Simulation summary

CaCu4Zn (Cmmm) | revPBE | calculated Eg: 0.00 eV
GaAlN2 (Pmc21), (010) surface, 16.3 Å film | PBE+D3(BJ) | EA: 3.44 eV
ordered Ta0.5Nb0.5As0.5P0.5 (Imm2), (010)-oriented surface, 3.4 Å thick film | PBEsol | avg. NN distance rNN: 2.439 angstrom | film thickness t from the outermost nuclear positions: 4.855 angstrom | shortest interatomic distance: 2.406 angstrom
AlCu (P4/mmm) | RPBE+D3 | density of electronic states g(E) within roughly 0.2 eV on either side of the Fermi level: 0.346 states/eV per atom
Ba3Al2Si2 (Immm), Ge substituting for Si, 10% Ge | PBE | density of electronic states g(E) within roughly 0.4 eV on either side of the Fermi level: 0.458 states/eV per atom
GeTiO4 (P321) | PBEsol+U | cell volume per atom: 19.5 A^3/atom
Ag2GaAlO4 (P-3m1), Zn substituting for Al, 1 in 4 | HSEsol | calculated largest spacing between adjacent energy levels near the Fermi level: 1.755 eV | calculated ε(lowest unoccupied) − ε(highest occupied): 0.000 eV | total spin magnetic moment of the cell: 1 μB | largest local spin magnetic moment μ_spin: 0.094 μB
Ni (Fm-3m), (111) surface, 4.0 Å film | PBEsol | avg. NN distance rNN: 2.405 angstrom | film thickness t from the outermost nuclear positions: 1.946 angstrom | shortest interatomic distance: 2.405 angstrom
InAlO3 (R3c) | SevenNet-l3i5 (machine-learned potential) | GH: 91.94 GPa | Hill Young's modulus EH: 233.1 GPa | elastic constant C11: 346.6 GPa | elastic constant C12: 144.8 GPa | elastic constant C13: 82.47 GPa | elastic constant C33: 238.8 GPa
LiAlO2 (P41212), (001) surface, 7.8 Å film | HSE06@PBE | valence band maximum below the vacuum level: 7.63 eV
LaGaO3 (Pm-3m) | PBE | cell volume per atom: 12.0 A^3/atom [experiment: LaGaO3 (Pnma): volume = 11.78 Å³/atom (diffraction)]
GeSb2Se4, two-dimensional structure | rev-vdW-DF2 (remark: doubtful) | EA: 4.96 eV
C11b AlCr2, (100)-oriented surface, 7.3 Å thick film | LDA (remark: doubtful) | electron work function: 3.76 eV
Al3Cu2 (P-3m1), (10-10)-oriented surface, 10.8 Å thick film | LDA | electron work function: 4.77 eV
Li2VAlO4 (Pmmn), (100) surface, 10.1 Å film | HSE06+D3(BJ) | valence band maximum below the vacuum level: 4.38 eV
L10 CuNi (P4/mmm) | WC | density of electronic states g(E) within roughly 0.2 eV on either side of the Fermi level: 1.466 states/eV per atom | mean carrier speed at the Fermi energy: 2.484 10⁵ m/s
Li2O4W (Fd-3m), tantalum-on-tungsten substitution (TaW), 1 out of 4 | PBEsol | total spin magnetic moment of the cell: 0.999 μB | largest local spin magnetic moment μ_spin: 0.143 μB
CoFe (Imma), (001)-oriented surface, 7.9 Å thick film | LDA | net magnetization: 2.18 Bohr magnetons per atom
ordered W0.5Mo0.5Si2 (P21/m) | PET-OMAD-S (machine-learned potential) | GH: 164.0 GPa | Hill Young's modulus EH: 389.8 GPa | Poisson's ratio (Hill): 0.189
ordered ZnS0.6Se0.2Te0.2 (Cm), neutral tellurium-on-sulfur antisite (TeS) (site 2 of 3), 30-atom host supercell, chemical potentials taken from the elemental phases | PBE | formation energy E_f: 0.84 eV
ordered Sn0.25Si0.25Ge0.5 (R3m), aluminum-on-tin substitution (AlSn), biaxially strained by +3% in the (0001) plane ({111} in cubic notation), substituted fraction 1/7 | LDA (remark: doubtful: it includes the strain energy of another functional's geometry) | substitution energy: 0.32 eV
ordered In0.8Ga0.2P (Cm), neutral indium vacancy (VIn) (site 4 of 4), 30-atom host supercell | PBE | calculated ε(lowest unoccupied) − ε(highest occupied): 0.000 eV
L12 In3Y, neutral yttrium-on-indium antisite (YIn), 32-atom host supercell | r2SCAN | average outward displacement of the defect's nearest neighbors: 0.025 angstrom | maximum host-atom displacement: 0.136 angstrom
Ge12PbSi10Sn (P1), neutral germanium vacancy (VGe) (site 6 of 12), 24-atom host supercell, chemical potentials taken from the elemental phases | PBEsol (remark: doubtful: it includes the strain energy of another functional's geometry) | formation energy E_f: 2.17 eV